Calculated properties

W2Fe3P (space group P63/mmc) was studied in r²SCAN, where its magnitude of the Fe spin magnetic moment with spin-orbit coupling equals 2.49 μ_B. NiPuCl6 (space group C2/m) was studied in r2SCAN+U+rVV10, where its valence-band density-of-states effective mass equals 4.2 m_e, its effective valence band density of states (300 K) equals 2.2e+20 cm^-3 and its ΔE to next VB (same spin) equals 0.22 eV. CaY3Se4 (space group I4/mmm) was studied in r²SCAN, where its per-atom electron population of the occupied Y(4d) states equals 2.2, its per-atom electron population of the occupied Se(4p) states equals 4.8 and its centroid of the occupied Se 4p PDOS (EF = 0) equals -5.11 eV. Within r²SCAN, Y2Co3Ga4 (space group Fmmm) is found to have an average Y Bader charge of 1.59 e, an average Co Bader charge of -0.51 e and an average Ga Bader charge of -0.41 e. TlAg2AsSe4 (space group I222) was studied in r2SCAN+rVV10, where its centroid of the occupied As 4s PDOS (EF = 0) equals -13.54 eV, its per-atom electron population of the occupied As(4p) states equals 2.9, its per-atom electron population of the occupied Se(4p) states equals 4.5 and its centroid of the occupied Se 4p PDOS (EF = 0) equals -3.58 eV. LuMg2MnH8 (space group P-3m1) was studied in r²SCAN, where its effective mass of electrons equals 0.63 m_e. C3H2N6O2 (space group P212121) was studied in r2SCAN+rVV10, where its average volume per atom equals 10.8 Å^3/atom. Experiment gives it a volume of 11.27 Å³/atom (100 K, diffraction). Mg5ZrAg6 (space group Immm) was studied in r²SCAN, where its interband ε2 at 0.5 eV equals 107, its interband ε2 at 0.75 eV equals 70, its interband ε2 at 1 eV equals 55, its interband ε2 at 1.25 eV equals 48, its interband ε2 at 1.5 eV equals 30 and its interband ε2 at 2 eV equals 17.